Formula; Space group; System; Method; Remark; Result; expt.
NaCs₂P; No. 194; -; r²SCAN+rVV10; -; atomic volume 37.3 Å³ per atom; -
Sn₂Ru₃Mg₁₂Ba₂; No. 166; -; r2SCAN; -; formation energy from the elements -0.12 eV per atom; -
YSiTe₃; No. 14; -; r2SCAN; -; net magnetization 0.00 μ_B/atom; -
CrSrO₂; No. 63; -; r2SCAN; -; "D_calc 4.89 g/cc; cohesive energy 5.23 eV per atom"; -
BaNaSb; No. 189; -; PBE; -; formation energy from the elements -0.88 eV per atom; -
Fe₂CsF₇; No. 26; -; r²SCAN+U; -; "largest local moment 4.03 μB; magnetic polarization J 0.00 T; ferromagnetic stabilization energy relative to the lowest competing magnetic order -120 meV per magnetic atom"; -
Y2Co12Ni5; R3m; -; PBEsol; -; calculated bandgap 0.00 eV; -
SnAgCs₂Br₆; No. 225; -; r²SCAN+rVV10; -; "D_calc 4.80 g/cc; energy relative to competing phases 18 meV/atom; cohesive energy 3.00 eV per atom; Fermi-level density of states 0.12 per eV per atom"; -
Sm2Ti2O5S2; I4/mmm; -; HSE06; 4f levels left out; calculated bandgap 1.92 eV; band gap 2.0 eV (approximate value)
Pb₂Cs₂Te₃; No. 199; -; HSE06; -; calculated bandgap 1.64 eV; -
Mo₃B; No. 63; -; r2SCAN; -; bulk modulus B 287 GPa; -
SnAgSc; No. 46; -; PBE; -; atomic volume 21.6 Å³ per atom; volume 20.96 Å³/atom (293 K, diffraction)
Cd₄Sr; No. 139; -; r2SCAN; -; calculated bandgap 0.00 eV; -
Li₃Ge; No. 225; -; r2SCAN; -; formation energy from the elements -0.35 eV per atom; -
PbYNa; No. 216; -; r2SCAN; -; net magnetization 0.00 μ_B/atom; -
FeSbO₃; No. 54; -; r²SCAN+rVV10; -; "D_calc 5.53 g/cc; energy relative to competing phases 48 meV/atom; cohesive energy 4.80 eV per atom"; -
AuFrO₂; No. 63; -; r²SCANh; -; calculated bandgap 2.93 eV; -
Zr₂AsSe₂; No. 166; -; r²SCAN+rVV10; -; atomic volume 23.3 Å³ per atom; -
KPtAs; P63/mmc; no spin; r2SCAN; -; bulk modulus B 54 GPa; -
BeCuCs₂F₆; No. 11; -; r2SCAN; the magnetic order is undecided; "largest local moment 0.73 μB; magnetic polarization J 0.06 T; ferromagnetic stabilization energy relative to the lowest competing magnetic order 0.0 meV per magnetic atom"; -
Co₃Ta₃B₂P; No. 189; -; r2SCAN; -; "D_calc 12.48 g/cc; energy relative to competing phases 32 meV/atom; cohesive energy 6.62 eV per atom; Fermi-level density of states 0.46 per eV per atom"; -
L12 Rh₃Ta; -; -; r2SCAN; -; bulk modulus B 287 GPa; -
ReGaBeO₆; No. 18; -; r²SCAN+rVV10; -; atomic volume 12.8 Å³ per atom; -
Mn₂Li₃CAs₂; No. 12; -; r2SCAN; -; "D_calc 3.67 g/cc; energy relative to competing phases 37 meV/atom; cohesive energy 3.62 eV per atom"; -
LaB₂O₄Cl; No. 2; -; PBEsol; -; calculated lowest direct bandgap 4.48 eV; -
IrWSi; No. 62; -; PBE; -; atomic volume 14.4 Å³ per atom; -
VAg₂F₈; No. 2; -; r²SCAN+U; -; atomic volume 15.0 Å³ per atom; -
Ta₂BaNaO₆; No. 123; -; r2SCAN; -; "orientationally averaged coefficient of linear thermal expansion αL at room temperature from fully quasiharmonic r²SCAN calculations 6.4 ×10⁻⁶ K⁻¹; percentage of the positive CTE contribution offset by negative-Grüneisen modes at room temperature (r2SCAN) 5 %"; -
TaAgS₃; No. 62; -; r2SCAN; -; formation energy from the elements -0.76 eV per atom; -
LiCs₂Cl₃; No. 63; -; r²SCAN+rVV10; -; "D_calc 3.42 g/cc; energy relative to competing phases 9 meV/atom; cohesive energy 3.45 eV per atom"; -
NaYF4; I41/amd; -; r2SCAN; -; atomic volume 13.0 Å³ per atom; -
Ba2ReTcO6; P4/mmm; -; r2SCAN; -; atomic volume 13.2 Å³ per atom; -